{"compound": "Rb2AgInF6", "space_group": "Fm-3m", "method": "B1WC", "remark": "without LO-TO splitting", "highest Γ-point phonon frequency [cm^-1]": 521}
{"compound": "Ta3Nb5Pt2", "space_group": "Amm2, no. 38", "system": "[010], [100] shear strain component = +1.2%", "method": "r2SCAN", "remark": "without LO-TO splitting", "highest Γ-point phonon frequency [cm^-1]": 235}
{"compound": "Cd4Al3GaAs4O4", "space_group": "P1, no. 1", "method": "PBEsol", "remark": "without LO-TO splitting", "highest Γ-point phonon frequency [cm^-1]": 661}
{"compound": "ZnMoO4 (zinc molybdenum oxide)", "space_group": "I4_1/a, no. 88", "system": "at 12 GPa", "method": "PET-OMat-S (machine-learned potential)", "remark": "without LO-TO splitting", "highest Γ-point phonon frequency [cm^-1]": 799, "lab value": "ZnMoO4 (P2/c) at ambient pressure: highest zone-centre phonon 878 cm⁻¹ (powder, FT-Raman)"}
{"compound": "calcite (calcium carbonate)", "system": "at 16 GPa", "method": "PBEsol", "remark": "without LO-TO splitting", "highest Γ-point phonon frequency [cm^-1]": 1515, "lab value": "CaCO3 (calcite, R-3c): highest zone-centre phonon 1440 cm⁻¹ (powder, film, micro-Raman)"}
{"compound": "CdRhF6", "space_group": "R-3, no. 148", "method": "SevenNet-l3i5 (machine-learned potential)", "remark": "without LO-TO splitting", "highest Γ-point phonon frequency [cm^-1]": 554}
{"compound": "Na3HF2", "space_group": "Immm, no. 71", "method": "PBEsol", "remark": "without LO-TO splitting", "highest Γ-point phonon frequency [cm^-1]": 794}
{"compound": "TiSi2C3", "space_group": "Imm2, no. 44", "method": "HSE06", "remark": "without LO-TO splitting", "highest Γ-point phonon frequency [cm^-1]": 812}
{"compound": "Nb4CN3", "space_group": "Cmm2, no. 35", "method": "PET-OMat-S (machine-learned potential)", "remark": "without LO-TO splitting", "highest Γ-point phonon frequency [cm^-1]": 631}
{"compound": "InGa4AlSb6", "space_group": "P3m1, no. 156", "system": "-3% [11-20] uniaxial strain", "method": "r2SCAN", "remark": "without LO-TO splitting", "highest Γ-point phonon frequency [cm^-1]": 327}
{"compound": "LiHfIrGe", "space_group": "F-43m", "system": "+3% shear strain between [001] and [110]", "method": "r2SCAN", "remark": "without LO-TO splitting", "highest Γ-point phonon frequency [cm^-1]": 412}
{"compound": "AgCu5", "space_group": "P4/mmm, no. 123", "system": "-0.75% [110] uniaxial strain", "method": "PBEsol", "remark": "doubtful: the k-mesh, or the interpolation on it, may be too coarse; without LO-TO splitting", "highest Γ-point phonon frequency [cm^-1]": 250}
{"compound": "CsRbK2MgAs2", "space_group": "R3m, no. 160", "method": "PBEsol", "remark": "without LO-TO splitting", "highest Γ-point phonon frequency [cm^-1]": 403}
{"compound": "rock-salt CaO", "space_group": "Fm-3m", "system": "at 4 GPa", "method": "PBEsol", "remark": "without LO-TO splitting", "highest Γ-point phonon frequency [cm^-1]": 300, "lab value": "CaO (Fm-3m) at ambient pressure: highest zone-centre phonon 295 cm⁻¹ (infrared dielectric response)"}
{"compound": "TiNbZn2", "space_group": "P4/mmm, no. 123", "system": "+2% [100] uniaxial strain", "method": "HSE12", "remark": "without LO-TO splitting", "highest Γ-point phonon frequency [cm^-1]": 292}
{"compound": "CsPbAlCl6", "space_group": "P312, no. 149", "method": "PBEsol", "remark": "without LO-TO splitting", "highest Γ-point phonon frequency [cm^-1]": 338}